formula & space group & case & theory & remark & calculated band gap [eV] & measured \\
\hline
Ge2BiSbTe5 & Cm & - & HSE06 & doubtful: the step to a band edge, which was taken from another method's bands, may not hold here & 0.20 & - \\
2H-SnS$_2$ & - & nanosheet, thickness of 4 layers & r2SCAN+D3(BJ) & - & 1.71 & SnS2 (P-3m1): band gap 2.27 eV (monolayer) \\
HfCl$_4$ & P2/c & - & GLLB-SC & - & 6.37 & - \\
In3Al5As8 & Amm2 & - & GGA-PBEsol & - & 1.09 & - \\
LiNbO3-type ZnSnO$_3$(11$\bar{2}$0) & R3c & 5.4-Å-thick slab & LDA & - & 1.10 & bulk ZnSnO3 (R3c): band gap 3.4 eV \\
Sc$_2$TiSiO$_7$(010) & Cm & 4.3-Å-thick slab & GGA-PBE & - & 3.09 & - \\
CuBr$_2$ & C2/m & - & PBEsol+D3(BJ) & - & 0.00 & - \\
SnPtS2Se2 & Pm & sheet, 3 layers & PBE+D3(BJ) & - & 0.57 & - \\
Sb$_2$S$_3$ & R$\bar{3}$m & nanosheet, 1L nanosheet & r2SCAN+D4 & - & 0.93 & bulk Sb2S3 (orthorhombic stibnite, Pnma): band gap 1.7 eV (single crystal, optical absorption) \\
CsLi$_2$Cl$_3$(110) & Cmcm & 21.9-Å-thick slab & MS2 & - & 6.11 & - \\
Ga$_4$AlAs$_5$(010) & Cm & 4.1-Å-thick slab & GGA-PBE & - & 1.65 & Al0.2Ga0.8As (alloy, F-43m): band gap 1.76 eV (film, low temperature, -400 mV bias, photocurrent onset) \\
HfZrNi$_2$Sn$_2$(11$\bar{2}$0) & R3m & 8.5-Å-thick slab & GGA-PBE & doubtful: so small a gap may close between the k-points & 0.02 & - \\
Rb$_2$SiBrI$_5$ & I4mm & - & HSE06@PBE & - & 0.99 & - \\
GeC$_7$ & P$\bar{4}$3m & - & GGA-PBEsol & - & 2.29 & - \\
ZrTiO$_4$ & I$\bar{4}$m2 & - & HSE06 & - & 3.76 & ZrTiO4 (alloy, Pbcn): band gap 3.65 eV (diffuse reflectance at room temperature) \\
FeSi-type RuSi(001) & P2$_1$3 & 7.1-Å-thick slab & rSCAN & - & 0.00 & bulk RuSi (P213): band gap 0.31 eV (activated resistivity) \\
NiPtO4 & P2/m & - & rev-vdW-DF2 & doubtful & 0.31 & - \\
roquesite (CuInS$_2$) & - & (110) surface, 5.9-Å-thick slab & GGA-PBE & - & 0.92 & bulk CuInS2 (I-42d): band gap 1.53 eV (bulk) \\
CuInTe2 & I-42d & (110) surface, 6.7 Å film & r²SCAN & - & 0.64 & bulk CuInTe2 (I-42d): band gap 0.95 eV \\
LaGa2 & P6/mmm & (10-11) surface, 5.7 Å film & LDA+SOC & - & 0.00 & bulk LaGa2 (P6/mmm): band gap 0 eV (a metal, no gap) \\
Ga2TeS & - & sheet & HSE06 & - & 1.76 & - \\
Pb$_4$SeS$_3$ & Pm$\bar{3}$m & - & BLYP & - & 0.68 & - \\
WO$_3$ & P4/nmm & - & HSE06@PBE & - & 2.18 & WO3 (monoclinic, P21/c): band gap 2.8 eV \\
BiSbSe$_2$Te & R3m & nanosheet, thickness of 3 layers & HSE06@PBE & - & 0.85 & bulk BiSbSe2Te (phase not stated): band gap 0.3 eV (single crystal, approximate, bulk gap of topological insulator) \\
Ta$_2$NbSi$_6$(001) & C222 & 13.2-Å-thick slab & GGA-PBEsol & - & 0.00 & - \\
alpha-quartz SiO2 & P3221 & - & GGA-PBE & - & 5.75 & band gap 8.9 eV (hexagonal, direct) \\
Fe$_2$CoNi & Pmmm & - & GGA-PBE & - & 0.00 & - \\
GeSiO4 & P21/c & (001) surface, 9.4 Å film & PBE+D3(BJ) & - & 2.66 & - \\
In2AlAs2Sb & Imm2 & (100) surface, 8.5 Å film & PW91 & - & 0.95 & - \\
PbSnSeTe(11$\bar{2}$0) & R3m & 6.7-Å-thick slab & PBE0@PBE & - & 1.47 & - \\
t-HfO$_2$(100) & - & 7.2-Å-thick slab & HSE06@PBE & - & 5.53 & bulk HfO2 (phase not stated): band gap 5.8 eV (approximate value) \\
InGaS$_2$ & R3m & - & HSE06@PBE & - & 1.64 & - \\